Computed values

Within r2SCAN meta-GGA, LaYbO3 in Pnma is found to have a volume per atom of 14.8 A^3/atom. In experiments on LaYbO3 (Pna21), the volume is 14.65 Å³/atom (diffraction).